Simulation summary

Q: What does LDA give for FeCoNi2B4 in Pmm2 (1 + 1 superlattice)?
A: The mean atomic volume is 7.6 A^3/atom.

Task: estimate the PBE+D3(BJ) result for a sheet of BiSbSTe2 (two layers, parallel, Te over Sb).
Answer: interlayer binding energy of the bilayer 0.383 J/m^2

Q: What does PBE+D3(BJ) give for a sheet of SnSiCS (two layers, parallel, Sn over Sn) (remark: doubtful: the gap is so narrow that the bands may be crossed or inverted)?
A: The calculated minimum vertical band gap is 0.424 eV.

Q: What does PBEsol give for ordered Sr0.5Ca0.5 in Pmmn, No. 59 (2 + 2 superlattice)?
A: The mean bond length at the Sr site for 12-fold coordination is 4.047 angstrom.

Task: estimate the MACE-MPA-0 (machine-learned potential) result for ScVAl2Sb2 in F222, No. 22.
Answer: E_form -0.11 eV per atom

Task: estimate the PBEsol result for CuAu-ordered GaSb0.5As0.5 in P-4m2, No. 115 (1 + 1 superlattice) (remark: doubtful).
Answer: GH 32.14 GPa, E_VRH 81.55 GPa, ν_VRH 0.269, empirically predicted hardness HV 4.853 GPa, polycrystalline longitudinal sound velocity 4.314 km s⁻¹ and speed of sound (shear waves, polycrystal) 2.426 km s⁻¹

Task: estimate the PET-OMat-S (machine-learned potential) result for YAuGe in P63mc, No. 186.
Answer: E_form -0.85 eV per atom

Task: estimate the MACE-MPA-0+D3(BJ) (machine-learned potential) result for ordered Sr3Sn0.5Ge0.5O in P4/mmm, No. 123 (1 + 1 superlattice).
Answer: mean atomic volume 25.7 A^3/atom

Task: estimate the PBE result for ordered Mg0.25Zn0.25Cd0.5Te in P-4m2, No. 115 (2 + 2 superlattice) (remark: doubtful: it includes the strain energy of another functional's geometry).
Answer: E_form -0.54 eV per atom

Task: estimate the LDA result for a sheet of vanadium ditelluride (two layers, turned 180°, Te over a hollow).
Answer: net spin moment 0.25 μ_B/atom

Task: estimate the WC result for a sheet of tungsten ditelluride (two layers, turned 180°, Te over W).
Answer: conduction band minimum below the vacuum level 3.67 eV

Q: What does PBEsol give for RuPtNi2Si4 in Pm, No. 6?
A: The E_form is -0.64 eV per atom.

Q: What does PBEsol give for CuPt-ordered GaP0.5As0.5 in R3m, No. 160?
A: The E_form is -0.35 eV per atom.

Task: estimate the PBE result for MnFeS2O8 in Amm2, No. 38 (2 + 2 superlattice).
Answer: E_form -1.32 eV per atom

Task: estimate the optB88-vdW result for BaAgBi in P63/mmc, No. 194.
Answer: E_form -0.72 eV per atom

In the lab, InBr (Cmcm) shows a volume of 32.67 Å³/atom (diffraction).
Task: estimate the r²SCAN result for indium(I) bromide in Cmcm, No. 63.
Answer: mean atomic volume 32.5 A^3/atom

Task: estimate the rev-vdW-DF2 result for a sheet of cadmium chloride.
Answer: conduction band minimum below the vacuum level 4.34 eV

Task: estimate the PBEsol result for ordered Mg0.5Hg0.5O in P3m1, No. 156.
Answer: E_form -1.39 eV per atom

Task: estimate the r²SCAN result for Cu3PdN in Pm-3m, No. 221.
Answer: DOS near EF (about ±0.4 eV) 0.125 states/eV per atom

Task: estimate the PBEsol result for Pb2CSi in P-4m2, No. 115.
Answer: mean atomic volume 23.8 A^3/atom

Q: What does PBE give for ScGaAlBP4 in P1, No. 1 (2 + 2 superlattice)?
A: The mean bond length at the Sc site for 4-fold coordination is 2.549 angstrom.

Task: estimate the EAM (force field) result for PtAg4 in R-3m, No. 166.
Answer: GH 38.40 GPa, E_VRH 104.3 GPa, C11 207.7 GPa, C12 108.6 GPa, C13 80.40 GPa and C33 162.6 GPa

Task: estimate the LDA result for a sheet of tin disulfide.
Answer: ionization potential (IP) 6.92 eV

Q: What does LDA give for a sheet of ordered GaSe0.5S0.5 (two layers, turned 180°, S over a hollow)?
A: The interlayer binding energy of the bilayer is 0.138 J/m^2.

Q: What does LAK give for HfFeNi in Imma (1 + 1 superlattice)?
A: The net spin moment is 0.71 μ_B/atom.

Q: What does PET-MAD-S 1.6 (machine-learned potential) give for Cs2SnBr3Cl3 in R-3m, No. 166 (2 + 2 superlattice)?
A: The mean atomic volume is 34.4 A^3/atom.

Q: What does r²SCAN give for Mg2ZnCdHg2Te6 in Pmn21 (2 + 2 superlattice)?
A: The E_form is -0.59 eV per atom.

Task: estimate the PET-OMat-S (machine-learned potential) result for ordered Ba0.5Sr0.5PtAs0.5P0.5 in P3m1, No. 156 (1 + 1 superlattice).
Answer: E_form -1.01 eV per atom

Q: What does PBE give for a sheet of HfSTe (two layers, parallel, S over Hf) (remark: doubtful)?
A: The ionization potential (IP) is 4.72 eV.

Task: estimate the PBEsol result for ordered CoS0.5Se0.5 in P-6m2, No. 187.
Answer: DOS near EF (about ±0.4 eV) 0.890 states/eV per atom

Q: What does SevenNet-l3i5 (machine-learned potential) give for ordered Sc0.5Ga0.5YN2 in R-3m, No. 166?
A: The E_form is -1.31 eV per atom.

Q: What does MACE-MPA-0 (machine-learned potential) give for KLaTiRuO6 in P4/mmm, No. 123 (2 + 2 superlattice)?
A: The K0 is 172 GPa.